Calculated properties

- gray selenium (Se): LDA theoretical direct band gap 0.425 eV [lab value: smallest direct gap = 1.95 eV (at an unstated temperature)]
- Mn$_4$TaSc [P$\bar{6}$m2]: PET-OMat-S (machine-learned potential) (remark: without LO-TO splitting) ω$_{max}$(Γ) 323 cm⁻¹
- PbCuZr [P6$_3$/mmc], +2.4% biaxial strain in the (0001) plane: PW91 volume 20.6 Å3/atom
- silver metasilicate (Ag$_2$SiO$_3$) [Cmcm]: r2SCAN+rVV10 (remark: doubtful: it relaxed to a cell whose proportions differ from the given one's by over 8%) E$_{form}$ -1.56 eV/atom
- ZnHgS$_2$ [P6$_3$mc], at 3 GPa: HSE06@PBE theoretical direct band gap 1.457 eV
- NaCl-type sodium iodide, -4.5% uniaxial strain along [111]: MACE-MPA-0 (machine-learned potential) (remark: without LO-TO splitting) ω$_{max}$(Γ) 105 cm⁻¹ [lab value: NaI (Fm-3m): highest zone-centre phonon = 115 cm⁻¹ (film, far-infrared transmission)]
- thiospinel CuTi2S4 [Fd-3m], +2% biaxial strain in the (001) plane: r2SCAN energy difference ΔE with respect to the unstrained lattice 5.836 meV per atom, mean in-plane stress σ$_∥$ (positive = tensile) 2.665 GPa
- RbCdSb [P4/nmm]: vdW-DF-cx (remark: without LO-TO splitting) ω$_{max}$(Γ) 147 cm⁻¹
- Sn$_2$Pb$_3$O$_7$ [Cmcm]: r2SCAN (remark: doubtful) hole effective mass m$_h$* harmonically averaged over directions 2.452 m_e
- In4Ga4SSe7 [P3m1]: r2SCAN+D3(BJ) E$_{form}$ -0.66 eV/atom
- table salt (NaCl), +2% uniaxial strain along [001], other dimensions held: PET-MAD-S 1.6 (machine-learned potential) (remark: without LO-TO splitting) ω$_{max}$(Γ) 174 cm⁻¹ [lab value: NaCl (Fm-3m): highest zone-centre phonon = 164 cm⁻¹ (film, far-infrared transmission)]
- tantalum(V) oxide (Ta$_2$O$_5$) [Cmmm]: HSE06@PBE theoretical band gap 3.94 eV [lab value: Ta2O5 (phase not stated): band gap = 4.0 eV (approximate)]